Simulation summary

Measurements on Ga2AlN3 (alloy, P63mc) find a band gap of 4.09 eV (film, photoluminescence peak).
Task: estimate the B3LYP result for Ga$_2$AlN$_3$ (I$\bar{4}$m2, no. 119) (at 10 GPa).
Answer: computed VBM–CBM gap 4.57 eV

Task: estimate the GAM result for BaRuP (P4/nmm).
Answer: electronic DOS in a window of about ±0.2 eV centered on the Fermi energy 0.560 states/eV per atom